antiperovskite Sc3AlC [Pm-3m] by LDA → Poisson's ratio (Hill average) 0.182, longitudinal speed of sound in a polycrystal 8.388 km/s, transverse speed of sound in a polycrystal 5.229 km/s, elastic Debye temperature 662.0 K
4H-Ge, started as P63/mmc by PBEsol → Poisson's ratio (Hill average) 0.224, Vickers hardness (empirical estimate) 6.663 GPa, longitudinal speed of sound in a polycrystal 4.859 km/s, transverse speed of sound in a polycrystal 2.900 km/s, elastic Debye temperature 336.1 K; vs experimental value: Ge (Fd-3m): Poisson's ratio 0.28, microindentation hardness 800 kgf/mm² (single crystal), longitudinal speed of sound 5400 m/s, or 5.4 km/s, transverse speed of sound 3.1 km/s (293 K); Ge (phase not stated): Debye temperature 354 K (80 K, calorimetric)
CdTe by PBEsol → Poisson's ratio (Hill average) 0.348, longitudinal speed of sound in a polycrystal 3.231 km/s, transverse speed of sound in a polycrystal 1.558 km/s, elastic Debye temperature 160.4 K; vs experimental value: Poisson's ratio 0.4, longitudinal speed of sound 3.4 km/s (zincblende, 300 K), transverse speed of sound 1.7 km/s (zincblende, 300 K), Debye temperature 162 K (cubic, 300 K)
MgO₂Zn [No. 156] by PBE (remark: doubtful) → Poisson's ratio (Hill average) 0.338, longitudinal speed of sound in a polycrystal 6.641 km/s
NbO₆Rb₂Ta [No. 225] by r2SCAN → Poisson's ratio (Hill average) 0.225, longitudinal speed of sound in a polycrystal 7.420 km/s, transverse speed of sound in a polycrystal 4.420 km/s, elastic Debye temperature 616.6 K
O₃PbTi [No. 221], on the lattice of PbZrO3 by optB88-vdW → Poisson's ratio (Hill average) 0.229, longitudinal speed of sound in a polycrystal 4.691 km/s, transverse speed of sound in a polycrystal 2.782 km/s, elastic Debye temperature 374.6 K; vs experimental value: unstrained O3PbTi (tetragonal perovskite, P4mm): Poisson's ratio 0.2; unstrained O3PbTi (P4mm): Debye temperature 337 K (polycrystal, calorimetric, specific heat)
B₆La [No. 221] by AM05 → Poisson's ratio (Hill average) 0.202, longitudinal speed of sound in a polycrystal 8.636 km/s, transverse speed of sound in a polycrystal 5.275 km/s, elastic Debye temperature 803.3 K; vs experimental value: Poisson's ratio 0.2, Debye temperature 404 K (298 K, from elastic constants)
Si₇Sn [No. 215], on the lattice of GeSi7 by r2SCAN → Poisson's ratio (Hill average) 0.269, longitudinal speed of sound in a polycrystal 7.781 km/s, transverse speed of sound in a polycrystal 4.377 km/s, elastic Debye temperature 530.6 K
F₃MgRb [No. 221], on the lattice of KMgF3 by r2SCAN → Poisson's ratio (Hill average) 0.252, longitudinal speed of sound in a polycrystal 6.467 km/s, transverse speed of sound in a polycrystal 3.721 km/s, elastic Debye temperature 529.9 K
Lu₃PbS₄ [No. 221] by PBE → Poisson's ratio (Hill average) 0.302, longitudinal speed of sound in a polycrystal 3.970 km/s, transverse speed of sound in a polycrystal 2.113 km/s, elastic Debye temperature 253.1 K
rock-salt RbCl [Fm-3m] by r²SCAN+rVV10 → Poisson's ratio (Hill average) 0.304, longitudinal speed of sound in a polycrystal 3.287 km/s, transverse speed of sound in a polycrystal 1.746 km/s, elastic Debye temperature 177.3 K; vs experimental value: Poisson's ratio 0.3 (polycrystal, 298 K), longitudinal speed of sound 3.074 km/s (rock salt, 298 K, Hill average of single-crystal elastic constants, ultrasonic pulse), transverse speed of sound 1.66 km/s (at 298 K), Debye temperature 165 K (calorimetric, limit T to 0 K)
FRb [No. 225], on the lattice of CsF by LDA → Poisson's ratio (Hill average) 0.174, longitudinal speed of sound in a polycrystal 2.743 km/s, transverse speed of sound in a polycrystal 1.723 km/s, elastic Debye temperature 194.4 K; vs experimental value: unstrained FRb (rock salt, Fm-3m): Poisson's ratio 0.299 (295 K, Hill average of single-crystal constants, ultrasonic pulse), longitudinal speed of sound 3.416 km/s (295 K, Hill average of single-crystal constants, ultrasonic pulse), transverse speed of sound 1.828 km/s (295 K, Hill average of single-crystal constants, ultrasonic pulse), Debye temperature 215.1 K (single crystal, 295 K, from elastic constants, Hill average of room-temperature elastic constants, ultrasonic pulse)
Al₄PSb₃ [No. 215] by PBEsol → Poisson's ratio (Hill average) 0.275, Vickers hardness (empirical estimate) 4.805 GPa, longitudinal speed of sound in a polycrystal 5.129 km/s, transverse speed of sound in a polycrystal 2.857 km/s, elastic Debye temperature 316.3 K
Mg [No. 225] by PBE → Poisson's ratio (Hill average) 0.316, longitudinal speed of sound in a polycrystal 5.639 km/s, transverse speed of sound in a polycrystal 2.924 km/s, elastic Debye temperature 342.6 K; vs experimental value: Mg (A3, P63/mmc): Poisson's ratio 0.291 (298 K); Mg (P63/mmc): longitudinal speed of sound 5.823 km/s (293 K), transverse speed of sound 3050 m/s (mean value), Debye temperature 406 K (calorimetric, low-temperature limit, low-temperature calorimetry)
CdI₈Na₆ [No. 225] by PBE+D3 → Poisson's ratio (Hill average) 0.255, longitudinal speed of sound in a polycrystal 2.601 km/s, transverse speed of sound in a polycrystal 1.492 km/s, elastic Debye temperature 152.0 K
AlGaO₃ [No. 221], on the lattice of InAlO3 by PBEsol → Poisson's ratio (Hill average) 0.323, longitudinal speed of sound in a polycrystal 7.098 km/s, transverse speed of sound in a polycrystal 3.627 km/s, elastic Debye temperature 562.5 K
AsSc [No. 225], on the lattice of YAs by r2SCAN → Poisson's ratio (Hill average) 0.148, longitudinal speed of sound in a polycrystal 4.731 km/s, transverse speed of sound in a polycrystal 3.042 km/s, elastic Debye temperature 341.4 K
antifluorite Rb₂S by r²SCAN+D3(BJ) → Poisson's ratio (Hill average) 0.319, longitudinal speed of sound in a polycrystal 3.130 km/s, transverse speed of sound in a polycrystal 1.614 km/s, elastic Debye temperature 159.7 K
BiO₃Rb [No. 221] by r2SCAN → Poisson's ratio (Hill average) 0.192, longitudinal speed of sound in a polycrystal 5.358 km/s, transverse speed of sound in a polycrystal 3.308 km/s, elastic Debye temperature 435.3 K
zinc blende CdSe by PBEsol → Poisson's ratio (Hill average) 0.367, longitudinal speed of sound in a polycrystal 3.599 km/s, transverse speed of sound in a polycrystal 1.650 km/s, elastic Debye temperature 181.8 K; vs experimental value: CdSe (P63mc): Poisson's ratio 0.37, longitudinal speed of sound 3.57 km/s (single crystal, low temperature, resonant Brillouin scattering), Debye temperature 180 K; CdSe (hexagonal, class 6mm, P63mc): transverse speed of sound 1540 m/s (piezoelectrically stiffened shear mode v4D)
CsCl-type CsBr [Pm-3m] by WC → Poisson's ratio (Hill average) 0.243, longitudinal speed of sound in a polycrystal 2.585 km/s, transverse speed of sound in a polycrystal 1.506 km/s, elastic Debye temperature 148.4 K; vs experimental value: Poisson's ratio 0.27 (isotropic value compiled from measured elastic data), longitudinal speed of sound 2.464 km/s (CsCl structure, polycrystal, derived from elastic constants and density, VRH average), transverse speed of sound 1.408 km/s (CsCl type, single crystal, 298 K, Hill average of single-crystal constants, ultrasonic pulse), Debye temperature 149 K (CsCl structure, 298 K, from elastic constants)
pyrite-type NiAs2 [Pa-3] by PBE → Poisson's ratio (Hill average) 0.291, longitudinal speed of sound in a polycrystal 5.172 km/s, transverse speed of sound in a polycrystal 2.808 km/s, elastic Debye temperature 368.4 K
NSc [No. 225], on the lattice of TiN by LDA → Poisson's ratio (Hill average) 0.261, longitudinal speed of sound in a polycrystal 12.06 km/s, transverse speed of sound in a polycrystal 6.863 km/s, elastic Debye temperature 1089 K; vs experimental value: unstrained NSc (Fm-3m): Debye temperature 721 K
GaP by r²SCAN+D4 → Poisson's ratio (Hill average) 0.230, Vickers hardness (empirical estimate) 8.947 GPa, longitudinal speed of sound in a polycrystal 6.364 km/s, transverse speed of sound in a polycrystal 3.768 km/s, elastic Debye temperature 457.5 K; vs experimental value: Poisson's ratio 0.31 (single crystal), Knoop hardness 9.5 GPa, longitudinal speed of sound 6.32 km/s (298 K), transverse speed of sound 3.75 km/s, Debye temperature 446 K (sphalerite)
AsGa [No. 186], on the lattice of InAs by PBEsol (remark: doubtful) → Poisson's ratio (Hill average) 0.043; vs experimental value: unstrained AsGa (sphalerite, F-43m): Poisson's ratio 0.29
TeZn [No. 181] by PBEsol (remark: doubtful) → Poisson's ratio (Hill average) 0.277; vs experimental value: TeZn (F-43m): Poisson's ratio 0.31
AsCs₃ [No. 225], at 2 GPa by r²SCAN+SOC → Poisson's ratio (Hill average) 0.364
Sn5Ge3 [P-43m] by PBEsol → Poisson's ratio (Hill average) 0.265, Vickers hardness (empirical estimate) 4.124 GPa, longitudinal speed of sound in a polycrystal 3.910 km/s, transverse speed of sound in a polycrystal 2.212 km/s, elastic Debye temperature 235.2 K
GeZrO3 [Pm-3m] by PBE → Poisson's ratio (Hill average) 0.313, longitudinal speed of sound in a polycrystal 7.095 km/s, transverse speed of sound in a polycrystal 3.702 km/s, elastic Debye temperature 509.1 K
BaTaO3 [Pm-3m] by PBE → Poisson's ratio (Hill average) 0.279, longitudinal speed of sound in a polycrystal 5.886 km/s, transverse speed of sound in a polycrystal 3.260 km/s, elastic Debye temperature 449.1 K
SnTiO3 [Pm-3m], on the lattice of SnZrO3 by PBE+U → Poisson's ratio (Hill average) 0.240, longitudinal speed of sound in a polycrystal 5.531 km/s, transverse speed of sound in a polycrystal 3.236 km/s, elastic Debye temperature 437.8 K
Ag₂F₆Si [No. 225] by PBEsol+D3 → Poisson's ratio (Hill average) 0.358, longitudinal speed of sound in a polycrystal 3.848 km/s, transverse speed of sound in a polycrystal 1.811 km/s, elastic Debye temperature 265.0 K